{"formula": "LaTiPt2Zn", "sg": "No. 119", "xc": "MACE-MPA-0 (machine-learned potential)", "cell volume per atom [Å3/atom]": 20.2}
{"formula": "FePt5", "sg": "No. 123", "xc": "PBEsol", "cell volume per atom [Å3/atom]": 14.5}
{"formula": "Nb8Pb", "sg": "No. 139", "xc": "PBEsol", "cell volume per atom [Å3/atom]": 18.2}
{"formula": "CaAs", "sg": "P-62m", "xc": "r2SCAN", "cell volume per atom [Å3/atom]": 26.5, "experiment": "volume = 26.39 Å³/atom (diffraction)"}
{"formula": "Ta2RuCo5", "sg": "No. 65", "xc": "PBEsol", "cell volume per atom [Å3/atom]": 12.1}
{"formula": "Zr3Ti3FeSe2", "sg": "No. 157", "xc": "PET-OMat-S (machine-learned potential)", "cell volume per atom [Å3/atom]": 17.6}
{"formula": "Fe3Ni2Cu", "sg": "C2", "xc": "r2SCAN", "cell volume per atom [Å3/atom]": 11.4}
{"formula": "Ga4Al2PSb4As", "sg": "No. 1", "xc": "r2SCAN", "cell volume per atom [Å3/atom]": 26.3}
{"formula": "FeCo3Pd3", "sg": "Imm2", "xc": "EAM (force field)", "cell volume per atom [Å3/atom]": 12.9}
{"formula": "Sr4In2Au6Sn7Ge", "sg": "I-42m", "xc": "r2SCAN", "cell volume per atom [Å3/atom]": 25.3}
{"formula": "InCuHfSeS2", "sg": "P21/m", "xc": "r2SCAN", "cell volume per atom [Å3/atom]": 22.9}
{"formula": "HgAl2Te2Se2", "sg": "No. 1", "xc": "r2SCAN", "cell volume per atom [Å3/atom]": 29.6}
{"formula": "K2PtI2Br2", "sg": "Cmmm", "xc": "PBEsol", "cell volume per atom [Å3/atom]": 36.1}
{"formula": "HfRuNiSi2", "sg": "No. 119", "xc": "PBEsol", "cell volume per atom [Å3/atom]": 14.1}
{"formula": "Y3AuZn2Ga3", "sg": "No. 189", "xc": "MACE-MPA-0 (machine-learned potential)", "cell volume per atom [Å3/atom]": 20.5}
{"formula": "ordered Sr2ZnSb1.5P0.5", "sg": "No. 8", "xc": "MACE-MPA-0 (machine-learned potential)", "cell volume per atom [Å3/atom]": 30.7}
{"formula": "LaRh2Pt3", "sg": "Cmmm", "xc": "SevenNet-0 (machine-learned potential)", "cell volume per atom [Å3/atom]": 18.5}
{"formula": "Ti4RhPd", "sg": "No. 123", "xc": "r2SCAN+D3(BJ)-ATM", "cell volume per atom [Å3/atom]": 15.4}
{"formula": "ordered Ta0.75Nb0.25NO", "sg": "No. 8", "xc": "PBEsol", "cell volume per atom [Å3/atom]": 13.4}
{"formula": "HgAl4Sb4Te", "sg": "No. 8", "xc": "SevenNet-l3i5 (machine-learned potential)", "cell volume per atom [Å3/atom]": 31.4}
{"formula": "NbCo8", "sg": "No. 71", "xc": "PBEsol", "cell volume per atom [Å3/atom]": 11.0}
{"formula": "CuNiZn2Ge", "sg": "No. 10", "xc": "r2SCAN+rVV10", "cell volume per atom [Å3/atom]": 13.7}
{"formula": "AgCuAl", "sg": "No. 11", "xc": "r2SCAN", "cell volume per atom [Å3/atom]": 14.5}
{"formula": "Ru4Ga", "sg": "No. 87", "xc": "PET-OMat-S (machine-learned potential)", "cell volume per atom [Å3/atom]": 14.0}